Computed values

- Ba2CrO3F (P4/nmm), Va(Ba)⁰ defect (next to 9 O), simulation box of 28 atoms: HLE16 computed HOMO-LUMO energy gap ΔEHL 0.000 eV
- Ni: DFT-PBEsol electronic DOS in a window of about ±0.4 eV centered on the Fermi energy 1.508 states/eV per atom, spin polarization around the Fermi energy -65.46 %, highest spin moment of any atom 0.649 μ_B [measured: ordered moment 0.62 μB (for Ni, neutron scattering)]
- orthorhombic PbCl2, (001) face, 19.9 Å slab: DFT (r2SCAN) E_surf 0.33 J m⁻²
- W2Fe3Al2 (R3m), Ru(Fe) defect (site 3 of 3), 1/12 substitution: SevenNet-0 (machine-learned potential) substitutional energy -0.23 eV
- V2Ru3Ge2 (R3m), (11-20) face, 8.3 Å slab: DFT (r2SCAN) E_surf 2.25 J m⁻²
- TiRuP (P-62m), (10-10) face, 21.5 Å slab: DFT (LDA) (remark: doubtful: it includes the strain energy of another functional's geometry) E_surf 2.77 J m⁻²
- Nb4Mn6SiGe (P-3m1): hybrid DFT (HSE06) (remark: doubtful) alloy formation enthalpy from the P63/mmc parent compounds Nb2Mn3Ge and Nb2Mn3Si -6.940 meV/atom
- Ta2NbVO10 (P-4m2): DFT-PBEsol V/N 13.6 Å3/atom